First-principles data

Ti2Al3 (space group I4/mmm) | PET-OMAD-S (machine-learned potential) | shear modulus (Hill average) 36.83 GPa | Young's modulus (Hill average) 97.38 GPa | elastic constant C11 163.3 GPa | elastic constant C12 51.79 GPa | elastic constant C13 46.58 GPa | elastic constant C33 208.1 GPa
Ba4SrCaO6 (space group C2/m) | MACE-MPA-0 (machine-learned potential) | shear modulus (Hill average) 40.07 GPa | Young's modulus (Hill average) 101.0 GPa | highest zone-centre vibration of the computed cell 379.5 cm⁻¹ | energy of mixing from Sr5CaO6 and Ba5CaO6 in the C2/m structure 13.28 meV/atom | Poisson's ratio (Hill average) 0.261 | longitudinal speed of sound in a polycrystal 4.787 km/s
TaNb3Co8Al4 (space group Pm-3m) | MACE-MPA-0 (machine-learned potential) | shear modulus (Hill average) 66.23 GPa | Young's modulus (Hill average) 180.3 GPa | highest zone-centre vibration of the computed cell 338.3 cm⁻¹ | energy of mixing from NbCo2Al and TaCo2Al in the Fm-3m structure -1.202 meV/atom | Poisson's ratio (Hill average) 0.361 | longitudinal speed of sound in a polycrystal 6.057 km/s
Zr4Se7S (space group R3m) | GFN1-xTB (tight binding) | shear modulus (Hill average) 14.26 GPa | Young's modulus (Hill average) 36.24 GPa | energy of mixing from ZrS2 and ZrSe2 in the Fd-3m structure -13.71 meV/atom | Poisson's ratio (Hill average) 0.270 | longitudinal speed of sound in a polycrystal 2.999 km/s | transverse speed of sound in a polycrystal 1.683 km/s
Hf3TiO8 (space group Immm) | PBEsol | shear modulus (Hill average) 102.7 GPa | Young's modulus (Hill average) 266.7 GPa | energy of mixing from TiO2 and HfO2 in the P42/mnm structure 19.21 meV/atom | Poisson's ratio (Hill average) 0.299 | longitudinal speed of sound in a polycrystal 6.590 km/s | transverse speed of sound in a polycrystal 3.528 km/s
Mn2IrSi (space group F-43m) | SevenNet-l3i5 (machine-learned potential) | shear modulus (Hill average) 15.11 GPa | Young's modulus (Hill average) 44.35 GPa | elastic constant C11 241.8 GPa | elastic constant C12 225.3 GPa | elastic constant C44 22.60 GPa | Poisson's ratio (Hill average) 0.468
Co2PdPtNi5 (space group Cm) | EAM (force field) | shear modulus (Hill average) 63.76 GPa | Young's modulus (Hill average) 171.8 GPa | highest zone-centre vibration of the computed cell 276.1 cm⁻¹ | energy of mixing from Co2Pt2Ni5 and Co2Pd2Ni5 in the C2/m structure 7.565 meV/atom | Poisson's ratio (Hill average) 0.347 | longitudinal speed of sound in a polycrystal 4.920 km/s
TiVGe (space group I4/mmm) | PET-OMat-S (machine-learned potential) | shear modulus (Hill average) 57.20 GPa | Young's modulus (Hill average) 152.0 GPa | elastic constant C11 175.6 GPa | elastic constant C12 149.4 GPa | elastic constant C13 103.4 GPa | elastic constant C33 274.9 GPa
PdAuCu2Sn2 (space group Imma) | PET-OMat-S (machine-learned potential) | shear modulus (Hill average) 17.32 GPa | Young's modulus (Hill average) 48.88 GPa | highest zone-centre vibration of the computed cell 178.1 cm⁻¹ | energy of mixing from PdCuSn and AuCuSn in the P4/nmm structure 10.84 meV/atom | Poisson's ratio (Hill average) 0.411 | longitudinal speed of sound in a polycrystal 3.345 km/s
barium aluminate (BaAl2O4) (space group Ama2) | PBEsol | shear modulus (Hill average) 41.83 GPa | Young's modulus (Hill average) 108.3 GPa | Poisson's ratio (Hill average) 0.295 | longitudinal speed of sound in a polycrystal 5.910 km/s | transverse speed of sound in a polycrystal 3.188 km/s | elastic Debye temperature 432.3 K; vs observed: BaAl2O4 (P63): Debye temperature = 428 K (polycrystal, calorimetric, relaxation calorimetry)
BaCaF2 (space group R-3m) | SevenNet-l3i5+D3(BJ) (machine-learned potential) | shear modulus (Hill average) 6.43 GPa | Young's modulus (Hill average) 18.15 GPa | elastic constant C11 49.25 GPa | elastic constant C12 38.12 GPa | elastic constant C13 23.15 GPa | elastic constant C33 43.11 GPa
MgAg2SnTe3Se (space group Cm) | SevenNet-l3i5 (machine-learned potential) | shear modulus (Hill average) 11.06 GPa | Young's modulus (Hill average) 30.20 GPa | highest zone-centre vibration of the computed cell 237.0 cm⁻¹ | energy of mixing from MgAg2SnTe4 and MgAg2SnSe4 in the I-42m structure 8.560 meV/atom | Poisson's ratio (Hill average) 0.366 | longitudinal speed of sound in a polycrystal 3.176 km/s